DFT results

In the lab, unstrained Ge3N4 (Fd-3m) shows a refractive index of 2.4 (Brillouin scattering combined with laser ultrasonics). cubic spinel germanium nitride (biaxially strained by -2.4% in the (110) plane, cell otherwise fixed) was studied in DFT-PBEsol, where its E_onset (α = 10 μm⁻¹) equals 4.176 eV, its reflectance at 589 nm equals 20.80 %, its 589 nm refractive index equals 2.677, its 589 nm extinction coefficient equals 0.001, its 193 nm refractive index equals 3.325 and its 193 nm extinction coefficient equals 1.127.
Within DFT-PBEsol, Ca3In2O6 [I4/mmm] (at 6 GPa) is found to have an E_onset (α = 10 μm⁻¹) of 3.979 eV, a reflectance at 589 nm of 16.13 %, a 589 nm refractive index of 2.340, a 589 nm extinction coefficient of 0.070, a 193 nm refractive index of 2.379 and a 193 nm extinction coefficient of 1.289.
gold(III) chloride [P21/c] was studied in rev-vdW-DF2, where its E_onset (α = 10 μm⁻¹) equals 1.537 eV, its reflectance at 589 nm equals 28.36 %, its 589 nm refractive index equals 2.244, its 589 nm extinction coefficient equals 1.416, its 193 nm refractive index equals 2.005 and its 193 nm extinction coefficient equals 0.271.
Within hybrid DFT (HSE06), LiBiO2 [P63/mmc] is found to have an E_onset (α = 10 μm⁻¹) of 3.519 eV, a reflectance at 589 nm of 13.60 %, a 589 nm refractive index of 2.168, a 589 nm extinction coefficient of 0.000, a 193 nm refractive index of 1.839 and a 193 nm extinction coefficient of 1.331.
When unstrained SiO2 (quartz, P3121) is measured, the refractive index is 1.553 (at 589.3 nm, 293 K). Within DFT-PBEsol, α-quartz silica [P3221] (shear strain of +2.4% between the [11-20] and [0001] directions) is found to have an E_onset (α = 10 μm⁻¹) of 7.511 eV, a reflectance at 589 nm of 5.392 %, a 589 nm refractive index of 1.605, a 589 nm extinction coefficient of 0.000, a 193 nm refractive index of 1.812 and a 193 nm extinction coefficient of 0.001.
Within hybrid DFT (HSE06), BiSc3O6 [R-3] is found to have an E_onset (α = 10 μm⁻¹) of 5.029 eV, a reflectance at 589 nm of 12.37 %, a 589 nm refractive index of 2.085, a 589 nm extinction coefficient of 0.000, a 193 nm refractive index of 2.656 and a 193 nm extinction coefficient of 0.725.
Na2AlH5 [P4/mmm] (biaxially strained by +3.6% in the (110) plane, cell otherwise fixed) was studied in DD-PBE0, where its E_onset (α = 10 μm⁻¹) equals 7.007 eV, its reflectance at 589 nm equals 5.423 %, its 589 nm refractive index equals 1.607, its 589 nm extinction coefficient equals 0.000, its 193 nm refractive index equals 2.022 and its 193 nm extinction coefficient equals 0.026.
SrCa2WN4 [Pmn21] was studied in DFT-PBEsol, where its E_onset (α = 10 μm⁻¹) equals 3.341 eV and its 589 nm extinction coefficient equals 0.000.
Within DFT-PBEsol, normal spinel magnesium aluminate (ε_[111] = -1.5%, uniaxial) (remark: doubtful: the k-mesh, or the interpolation on it, may be too coarse) is found to have an E_onset (α = 10 μm⁻¹) of 5.907 eV.
PtGe2O4 [P21/c] was studied in mTASK, where its E_onset (α = 10 μm⁻¹) equals 3.005 eV, its reflectance at 589 nm equals 18.64 %, its 589 nm refractive index equals 2.501, its 589 nm extinction coefficient equals 0.200, its 193 nm refractive index equals 2.288 and its 193 nm extinction coefficient equals 0.969.
Within optPBE-vdW, GeCO4 [I-4] is found to have an E_onset (α = 10 μm⁻¹) of 5.827 eV, a reflectance at 589 nm of 7.937 %, a 589 nm refractive index of 1.784, a 589 nm extinction coefficient of 0.000, a 193 nm refractive index of 2.131 and a 193 nm extinction coefficient of 0.879.
CdI3 [C2] (biaxially strained by +2.4% in the (100) plane, cell otherwise fixed) was studied in r²SCAN+rVV10, where its E_onset (α = 10 μm⁻¹) equals 2.537 eV, its reflectance at 589 nm equals 19.66 %, its 589 nm refractive index equals 2.593, its 589 nm extinction coefficient equals 0.002, its 193 nm refractive index equals 2.044 and its 193 nm extinction coefficient equals 0.870.
indium selenide chloride [Pmmn] (in the ScSeCl lattice) was studied in HSE06+D3, where its E_onset (α = 10 μm⁻¹) equals 3.552 eV, its reflectance at 589 nm equals 18.18 %, its 589 nm refractive index equals 2.486, its 589 nm extinction coefficient equals 0.032, its 193 nm refractive index equals 2.286 and its 193 nm extinction coefficient equals 1.319.
Ca5Bi2O2 [P4/mmm] (+3.6% biaxial strain in the (001) plane) was studied in DFT (r2SCAN), where its E_onset (α = 10 μm⁻¹) equals 1.909 eV, its reflectance at 589 nm equals 30.96 %, its 589 nm refractive index equals 3.341, its 589 nm extinction coefficient equals 0.717, its 193 nm refractive index equals 1.089 and its 193 nm extinction coefficient equals 1.735.
Within hybrid DFT (HSE06), CsTlSe [P4/nmm] is found to have an E_onset (α = 10 μm⁻¹) of 3.036 eV, a reflectance at 589 nm of 22.02 %, a 589 nm refractive index of 2.740, a 589 nm extinction coefficient of 0.259, a 193 nm refractive index of 0.966 and a 193 nm extinction coefficient of 1.011.
Within r²SCAN0, BaAu2SiS3Se [P1] is found to have an E_onset (α = 10 μm⁻¹) of 4.278 eV, a reflectance at 589 nm of 16.98 %, a 589 nm refractive index of 2.401, a 589 nm extinction coefficient of 0.000, a 193 nm refractive index of 2.562 and a 193 nm extinction coefficient of 1.567.
Experimentally, unstrained BaO (Fm-3m) has a refractive index of 1.98 (at 589.3 nm, 293 K). NiAs-type barium oxide (in the RaO lattice) was studied in DFT-PBEsol, where its E_onset (α = 10 μm⁻¹) equals 3.586 eV, its reflectance at 589 nm equals 15.83 %, its 589 nm refractive index equals 2.321, its 589 nm extinction coefficient equals 0.000, its 193 nm refractive index equals 1.943 and its 193 nm extinction coefficient equals 1.325.
Within DFT (r2SCAN), BaPb2O3 [C2/c] (at 2 GPa) is found to have an E_onset (α = 10 μm⁻¹) of 2.843 eV, a reflectance at 589 nm of 20.16 %, a 589 nm refractive index of 2.630, a 589 nm extinction coefficient of 0.006, a 193 nm refractive index of 1.710 and a 193 nm extinction coefficient of 1.438.
Li4CdN2 [C2/m] was studied in PBE0-1/3, where its E_onset (α = 10 μm⁻¹) equals 4.060 eV, its reflectance at 589 nm equals 15.98 %, its 589 nm refractive index equals 2.332, its 589 nm extinction coefficient equals 0.000, its 193 nm refractive index equals 1.719 and its 193 nm extinction coefficient equals 1.389.
In experiments on CaTiO3 (Pnma), the refractive index is 2.35 (average over directions). cubic calcium titanate [Pm-3m] was studied in r²SCAN+rVV10, where its E_onset (α = 10 μm⁻¹) equals 3.142 eV, its reflectance at 589 nm equals 18.85 %, its 589 nm refractive index equals 2.535, its 589 nm extinction coefficient equals 0.000, its 193 nm refractive index equals 1.894 and its 193 nm extinction coefficient equals 1.039.
As measured, ZnGeP2 (chalcopyrite, I-42d) has a refractive index of 3.09. zinc germanium phosphide [Pmm2] was studied in DFT (r2SCAN), where its E_onset (α = 10 μm⁻¹) equals 1.992 eV, its reflectance at 589 nm equals 32.15 %, its 589 nm refractive index equals 3.542, its 589 nm extinction coefficient equals 0.501, its 193 nm refractive index equals 1.564 and its 193 nm extinction coefficient equals 2.741.
Within DFT (r2SCAN), Sb2SeO6 [Ccce] is found to have an E_onset (α = 10 μm⁻¹) of 3.221 eV, a reflectance at 589 nm of 19.86 %, a 589 nm refractive index of 2.608, a 589 nm extinction coefficient of 0.002, a 193 nm refractive index of 2.157 and a 193 nm extinction coefficient of 1.754.
As measured, unstrained SiC (phase not stated) has a refractive index of 2.67 (infrared). silicon carbide [P3m1] (shear strain of +0.75% between the [11-20] and [0001] directions) was studied in SCAN0, where its E_onset (α = 10 μm⁻¹) equals 6.569 eV, its reflectance at 589 nm equals 17.23 %, its 589 nm refractive index equals 2.420, its 589 nm extinction coefficient equals 0.000, its 193 nm refractive index equals 3.224 and its 193 nm extinction coefficient equals 0.118.
Within MS2, Sr2OTe [P4/nmm] (at 4 GPa) is found to have an E_onset (α = 10 μm⁻¹) of 3.299 eV, a reflectance at 589 nm of 17.96 %, a 589 nm refractive index of 2.471, a 589 nm extinction coefficient of 0.002, a 193 nm refractive index of 1.983 and a 193 nm extinction coefficient of 1.710.
Ag2CuPS4 [I-42m] was studied in DFT (r2SCAN), where its E_onset (α = 10 μm⁻¹) equals 2.045 eV, its reflectance at 589 nm equals 30.46 %, its 589 nm refractive index equals 3.358, its 589 nm extinction coefficient equals 0.568, its 193 nm refractive index equals 2.183 and its 193 nm extinction coefficient equals 1.442.
PO2 [Im-3] was studied in HSE06+D3(BJ), where its E_onset (α = 10 μm⁻¹) equals 5.688 eV, its reflectance at 589 nm equals 8.269 %, its 589 nm refractive index equals 1.807, its 589 nm extinction coefficient equals 0.000, its 193 nm refractive index equals 2.073 and its 193 nm extinction coefficient equals 1.310.
Within MS2, CaLa2ZrO6 [R-3] is found to have an E_onset (α = 10 μm⁻¹) of 4.977 eV, a reflectance at 589 nm of 13.70 %, a 589 nm refractive index of 2.175, a 589 nm extinction coefficient of 0.000, a 193 nm refractive index of 2.397 and a 193 nm extinction coefficient of 1.379.
Within hybrid DFT (HSE06), CoSnTe [P21/c] is found to have an E_onset (α = 10 μm⁻¹) of 1.032 eV, a reflectance at 589 nm of 51.10 %, a 589 nm refractive index of 4.753, a 589 nm extinction coefficient of 2.405, a 193 nm refractive index of 1.125 and a 193 nm extinction coefficient of 2.496.
Ag2HfWO6 [R3] was studied in DFT-PBEsol (remark: doubtful: two programs disagree under PBEsol), where its E_onset (α = 10 μm⁻¹) equals 2.358 eV, its reflectance at 589 nm equals 26.66 %, its 589 nm refractive index equals 3.134 and its 193 nm extinction coefficient equals 1.086.
Within r²SCAN+rVV10, Bi3SbSe2Te4 [Pm] is found to have an E_onset (α = 10 μm⁻¹) of 1.319 eV, a reflectance at 589 nm of 59.17 %, a 589 nm refractive index of 6.146, a 193 nm refractive index of 0.990 and a 193 nm extinction coefficient of 1.089.
MgAl2SiO6 [P-3m1] was studied in rev-vdW-DF2, where its E_onset (α = 10 μm⁻¹) equals 5.676 eV, its reflectance at 589 nm equals 8.457 %, its 589 nm refractive index equals 1.820, its 589 nm extinction coefficient equals 0.005, its 193 nm refractive index equals 2.046 and its 193 nm extinction coefficient equals 0.277.
Rb2Al2Se3S [Pm] was studied in mBEEF, where its E_onset (α = 10 μm⁻¹) equals 4.579 eV, its reflectance at 589 nm equals 10.63 %, its 589 nm refractive index equals 1.968, its 589 nm extinction coefficient equals 0.000, its 193 nm refractive index equals 2.600 and its 193 nm extinction coefficient equals 1.156.